Ga3TeSeS, two-dimensional (2D) nanosheet, +3% in-plane biaxial strain by r2SCAN -> CBM effective mass 0.19 m_0
ReVS2Te2 in P-6m2, +1.5% biaxial strain in (0001), no Poisson relaxation by PBE+D3(BJ) -> average nearest-neighbor distance 2.545 Å, minimum first-shell distance around Te 2.708 Å, largest Te–ligand distance in the first coordination shell 2.708 Å
rutile NiF2 in P42/mnm, (001) biaxial strain, ε = +1.6% by r2SCAN -> calculated energy band gap 3.0 eV; vs experimental value: unstrained NiF2 (P42/mnm): band gap 9.0 eV
fcc Ir in Fm-3m by PBEsol -> electronic DOS in a window of about ±0.2 eV centered on the Fermi energy 0.895 states/eV per atom, Fermi velocity averaged over the Fermi surface 8.041 10⁵ m/s, shear modulus (VRH average) 241.5 GPa, Young's modulus E in the Hill approximation 600.9 GPa, single-crystal elastic constant C11 649.6 GPa, single-crystal elastic constant C12 262.4 GPa; vs experimental value: shear modulus 210 GPa (fcc, 293 K), Young's modulus 520 GPa (polycrystal, annealed), C11 580 GPa (fcc, 298 K), C12 242 GPa (single crystal, 300 K)
Cr4CaSr3O12 in Pm by PBE+U -> volume per atom 12 A^3/atom
Li2O in Pn-3m by LDA -> calculated lowest direct bandgap 3.359 eV
otavite (CdCO3) in R-3c, (0001) biaxial strain, ε = +3% by PBEsol -> volume per atom 12 A^3/atom; vs experimental value: unstrained CdCO3 (R-3c): volume 11.39 Å³/atom (diffraction)
ScInGa2O6 in Cm by PBEsol -> a 12.78 Å, unit-cell parameter b 3.218 Å, c-axis length 6.051 Å, theoretical density 5.440 g/cc, average nearest-neighbor distance 1.927 Å, lattice parameter β (conventional cell) 104.2 degrees
MgGeO3 in Cm, +0.5% strain applied along the [100] axis by r2SCAN (remark: doubtful: the result may have an error that comes from the set-up or the analysis) -> largest O–ligand distance in the first coordination shell 2.158 Å
rock-salt YSe in Fm-3m, under an applied pressure of 1.5 GPa by SevenNet-l3i5 (machine-learned potential) -> volume per atom 24 A^3/atom; vs experimental value: YSe (Fm-3m) at ambient pressure: volume 23.76 Å³/atom (diffraction)
MoWN2 in P3m1, +3.6% strain applied along the [11-20] axis by PBEsol -> electronic DOS in a window of about ±0.2 eV centered on the Fermi energy 0.353 states/eV per atom, E(ε) − E(0) 20.00 meV atom⁻¹, uniaxial stress σ (positive in tension) 17.46 GPa
MnTe in Cmc21 by PBEsol (remark: doubtful) -> CBM effective mass 1.03 m_0